{"compound": "orthorhombic cesium indium selenide (CsInSe)", "space_group": "No. 63", "method": "HSE", "remark": "without LO-TO splitting", "maximum zone-center phonon frequency (no LO-TO splitting) [1/cm]": 176}
{"compound": "MgZn3O4", "space_group": "P-43m", "method": "r²SCAN", "remark": "without LO-TO splitting", "maximum zone-center phonon frequency (no LO-TO splitting) [1/cm]": 548}
{"compound": "triclinic iron nitride (FeN4)", "space_group": "No. 2", "system": "under biaxial strain of -3% in the (001) plane", "method": "r²SCAN", "remark": "without LO-TO splitting", "maximum zone-center phonon frequency (no LO-TO splitting) [1/cm]": 1277}
{"compound": "calcium oxide (CaO)", "system": "under biaxial strain of -3% in the (111) plane", "method": "GGA-PBEsol", "remark": "without LO-TO splitting", "maximum zone-center phonon frequency (no LO-TO splitting) [1/cm]": 311, "measured": "unstrained CaO (Fm-3m): highest zone-centre phonon = 311 cm⁻¹"}
{"compound": "hexagonal zirconium platinum germanide (ZrPtGe)", "space_group": "No. 186", "method": "PET-OMAD-S (machine-learned potential)", "remark": "without LO-TO splitting", "maximum zone-center phonon frequency (no LO-TO splitting) [1/cm]": 225}
{"compound": "orthorhombic W-Ag-Ni compound WAg2Ni", "space_group": "No. 47", "method": "PET-OMat-S (machine-learned potential)", "remark": "without LO-TO splitting", "maximum zone-center phonon frequency (no LO-TO splitting) [1/cm]": 238}
{"compound": "tetragonal Au-Ag-Cu-In compound Au2AgCuIn2", "space_group": "No. 115", "method": "SevenNet-l3i5 (machine-learned potential)", "remark": "without LO-TO splitting", "maximum zone-center phonon frequency (no LO-TO splitting) [1/cm]": 136}
{"compound": "cubic Co-Ni compound Co3Ni", "space_group": "No. 221", "system": "under 6 GPa", "method": "HISS", "remark": "without LO-TO splitting", "maximum zone-center phonon frequency (no LO-TO splitting) [1/cm]": 314}
{"compound": "AuTi2As3", "space_group": "P-4m2", "method": "HSE", "remark": "without LO-TO splitting", "maximum zone-center phonon frequency (no LO-TO splitting) [1/cm]": 259}
{"compound": "Cs3RbCu2P2", "space_group": "Pm", "method": "GGA-PBEsol", "remark": "without LO-TO splitting", "maximum zone-center phonon frequency (no LO-TO splitting) [1/cm]": 347}
{"compound": "trigonal PbAs2O6", "space_group": "No. 162", "method": "GGA-PBEsol", "remark": "without LO-TO splitting", "maximum zone-center phonon frequency (no LO-TO splitting) [1/cm]": 713}
{"compound": "trigonal calcium magnesium antimonide (CaMg2Sb2)", "space_group": "No. 164", "system": "under 6 GPa", "method": "GGA-PBEsol", "remark": "without LO-TO splitting", "maximum zone-center phonon frequency (no LO-TO splitting) [1/cm]": 276}
{"compound": "cubic sodium molybdenum thallium fluoride (NaMoTl2F6)", "space_group": "No. 225", "system": "under biaxial strain of +2% in the (111) plane", "method": "HSE", "remark": "without LO-TO splitting", "maximum zone-center phonon frequency (no LO-TO splitting) [1/cm]": 517}
{"compound": "tetragonal Ag-Li compound Ag9Li", "space_group": "No. 123", "method": "PET-OMat-S (machine-learned potential)", "remark": "without LO-TO splitting", "maximum zone-center phonon frequency (no LO-TO splitting) [1/cm]": 335}
{"compound": "monoclinic cadmium zirconium oxide (Cd2Zr3O8)", "space_group": "No. 12", "method": "PBE0", "remark": "without LO-TO splitting", "maximum zone-center phonon frequency (no LO-TO splitting) [1/cm]": 666}
{"compound": "monoclinic scandium manganese niobium oxide (Sc2MnNbO7)", "space_group": "No. 8", "method": "GGA-PBEsol", "remark": "without LO-TO splitting", "maximum zone-center phonon frequency (no LO-TO splitting) [1/cm]": 889}
{"compound": "tetragonal ordered PbSe0.5Te0.5", "space_group": "No. 129", "system": "under biaxial strain of +0.8% in the (001) plane", "method": "PET-OMat-S (machine-learned potential)", "remark": "without LO-TO splitting", "maximum zone-center phonon frequency (no LO-TO splitting) [1/cm]": 122}
{"compound": "In2NP", "space_group": "P3m1", "system": "at 0.5 GPa", "method": "PET-OMAD-S (machine-learned potential)", "remark": "without LO-TO splitting", "maximum zone-center phonon frequency (no LO-TO splitting) [1/cm]": 527}
{"compound": "monoclinic AuRbSeTe2", "space_group": "No. 15", "method": "MACE-MPA-0 (machine-learned potential)", "remark": "without LO-TO splitting", "maximum zone-center phonon frequency (no LO-TO splitting) [1/cm]": 188}
{"compound": "kawazulite (Bi2Te2Se)", "method": "PET-MAD-S 1.6+D3(BJ) (machine-learned potential)", "remark": "without LO-TO splitting", "maximum zone-center phonon frequency (no LO-TO splitting) [1/cm]": 150, "measured": "highest zone-centre phonon = 155 cm⁻¹ (at 10 K, by Raman scattering, on a single crystal)"}
{"compound": "orthorhombic manganese cadmium oxide (MnCd3O4)", "space_group": "No. 47", "method": "r²SCAN", "remark": "not the ground state; without LO-TO splitting", "maximum zone-center phonon frequency (no LO-TO splitting) [1/cm]": 462}
{"compound": "tetragonal Mg-Pt-Al compound MgPt2Al", "space_group": "No. 139", "system": "in the MgPt2In lattice", "method": "MACE-MPA-0 (machine-learned potential)", "remark": "without LO-TO splitting", "maximum zone-center phonon frequency (no LO-TO splitting) [1/cm]": 253}
{"compound": "rock-salt MgSe", "system": "-4.5% strain along the [111] axis, no transverse cell relaxation", "method": "r²SCAN", "remark": "without LO-TO splitting", "maximum zone-center phonon frequency (no LO-TO splitting) [1/cm]": 209}
{"compound": "rhombohedral BiZnAsSe", "space_group": "No. 160", "system": "in the ZnInAsSe lattice", "method": "HSE", "remark": "without LO-TO splitting", "maximum zone-center phonon frequency (no LO-TO splitting) [1/cm]": 251}